crystal & symmetry & system & method & remark & result & experimental value \\
\hline
orthorhombic MoNi3 & Pmmn & under biaxial strain of +1.2% in the (010) plane & DFT-HSE06 & - & computed band gap 0.0 eV & - \\
orthorhombic MgTiPd4 & Cmmm & using the MgTiAu4 cell parameters & r2SCAN+SOC & - & N(E) within ~0.2 eV of E_F 0.672 states/eV per atom & - \\
trigonal lutetium oxyselenide & P-3m1 & - & DFT-PBEsol & - & computed band gap 2.0 eV & - \\
HfNi2Si2 & I4/mmm & +1% uniaxial strain along [110] & DFT (LDA) & - & N(E) within ~0.2 eV of E_F 0.499 states/eV per atom; strain energy 0.730 meV/atom; tension-positive uniaxial stress 1.990 GPa & - \\
orthorhombic Cs2Rh2NiS4 & Fmmm & - & DFT-HSE06 & - & magnetic moment 0.2 μ_B/atom & - \\
orthorhombic MnRhAsO & Pmmn & all spins aligned parallel & GAM & doubtful & spin polarization near E_F 35.78 % & - \\
trigonal GeHf4S7Se3 & P3m1 & - & DFT-HSE06 & - & computed band gap 0.6 eV & - \\
orthorhombic CsNa2CdF5 & Immm & - & DFT (LDA) & - & ΔH_f -2.7 eV atom⁻¹ & - \\
tetragonal ScPt2Cd & P4/mmm & - & rMS-RPBEl & - & N(E) within ~0.2 eV of E_F 0.278 states/eV per atom; mean carrier speed at the Fermi energy 7.641 10⁵ m/s & - \\
triclinic C6Cl8O4 & P-1 & P = 3 GPa & SevenNet-l3i5+D3(BJ) (machine-learned potential) & - & average volume per atom 16 Å^3/atom & - \\
zinc-blende magnesium selenide & - & - & DFT-HSE06 & - & cell parameter a 5.946 Å; D_calc 3.264 g cm⁻³; mean nearest-neighbour distance 2.575 Å; shortest Se–neighbor distance in the first coordination shell 2.575 Å; longest Se bond length in the first coordination shell 2.575 Å & MgSe (cubic): density = 4.2 g/cm³ \\
tetragonal K2Ca2SbBi & P4mm & - & DFT-r2SCAN & - & electron effective mass 0.23 m₀ & - \\
orthorhombic Sc2AlSi2 & Immm & - & DFT-HSE06 & - & K_0 108 GPa & - \\
BiAs3Se6 & P21/m & +1.5% biaxial strain in the (001) plane & GW (G₀W₀@r2SCAN) & - & computed band gap 0.9 eV & - \\
orthorhombic copper antimony disulfide & Pnma & P = 3 GPa & GLLB-SC & - & computed minimum direct energy gap 2.194 eV & CuSbS2 (Pnma) at ambient pressure: smallest direct gap = 1.6 eV (300 K, optical absorption) \\
MgGa2SnN4 & Pmm2 & - & TM & doubtful: the cell isn't fully relaxed & computed minimum direct energy gap 0.670 eV & - \\
HfMo2O8 & P-3m1 & - & SCAN & doubtful: it includes the strain energy of another functional's geometry & ΔH_f -2.6 eV atom⁻¹ & - \\
rhombohedral Au3Cu2 & R-3m & - & DFT-PBEsol & without LO-TO splitting & maximum zone-center phonon frequency (no LO-TO splitting) 218 cm^-1 & - \\
tetragonal BaPtIrSi2 & I-4m2 & using the BaPtIrGe2 cell parameters & DFT-r2SCAN & - & N(E) within ~0.2 eV of E_F 0.435 states/eV per atom & - \\
orthorhombic YAuSnS3 & Cmcm & - & DFT-HSE06 & doubtful: it includes the strain energy of another functional's geometry & ΔH_f -1.1 eV atom⁻¹ & - \\
CsCaI3 & Cmcm & on the lattice of CsPbI3 & PBEsol0 & - & computed band gap 5.2 eV & - \\
rhombohedral Zr2W3Cr & R-3m & - & DFT-PBEsol & - & ΔH_f -0.1 eV atom⁻¹ & - \\
monoclinic ordered GeS0.4Se0.2Te0.4 & C2/m & - & DFT-r2SCAN & doubtful: the gap is so narrow that the bands may be inverted & electron effective mass 0.08 m₀ & - \\
monoclinic C2H6Cu & P2_1/c & - & r2SCAN+D3(BJ) & - & D_calc 2.322 g cm⁻³; mean nearest-neighbour distance 1.189 Å; cell parameter a 3.751 Å; cell length b 5.967 Å; c-axis length 6.391 Å; β angle of the conventional unit cell 110.6 degrees & - \\
hexagonal Hf3Pt2FeAl3 & P-62m & - & DFT-HSE06 & without LO-TO splitting & maximum zone-center phonon frequency (no LO-TO splitting) 327 cm^-1 & - \\
hexagonal silicon disulfide & P6_322 & - & MVS & - & computed minimum direct energy gap 2.523 eV & - \\
rhombohedral SbGaBr6 & R-3 & - & SevenNet-0 (machine-learned potential) & - & elastic constant C44 14.91 GPa; ν (Hill average) 0.163; aggregate compressional wave velocity V_P 2.524 km s⁻¹; aggregate shear-wave velocity V_S 1.602 km s⁻¹; Debye temperature Θ_D from the average sound velocity 165.0 K & - \\
rhombohedral ordered Mg0.5Zn0.5HfPt2 & R-3m & +2.4% [0001] uniaxial strain & DFT-HSE06 & - & N(E) within ~0.2 eV of E_F 0.402 states/eV per atom; strain energy 5.247 meV/atom; tension-positive uniaxial stress 3.702 GPa & - \\
D019 Ni3Sn & - & - & DFT-r2SCAN & - & average volume per atom 13 Å^3/atom & volume = 12.89 Å³/atom (diffraction) \\
Y5ScNi2Zn4 & C2/m & +1% biaxial strain in the (001) plane & PET-OMAD-S (machine-learned potential) & - & strain energy 1.544 meV/atom; average in-plane normal stress (+ tensile, − compressive) 1.224 GPa & - \\
hexagonal Li2Ba2PBi & P-6m2 & - & PET-OMat-S (machine-learned potential) & without LO-TO splitting & maximum zone-center phonon frequency (no LO-TO splitting) 364 cm^-1 & - \\
cubic trimanganese silicide & Pm-3n & ↑↓↑↓ spin stacking of (111) planes & DFT-r2SCAN & - & N(E) within ~0.2 eV of E_F 0.903 states/eV per atom; largest on-site spin moment 1.943 Bohr magnetons & Mn3Si (Heusler type, Fm-3m): ordered moment = 2 μB (for Mn, Mn I site, approximate) \\